[HSEsol] Mo2N (P63/mmc): volume = 11.6 Å³/atom; vs measured: Mo2N (I41/amd): volume = 11.76 Å³/atom (diffraction)
[GAM] RbNaZn2Sb2 (P-3m1): volume = 32.6 Å³/atom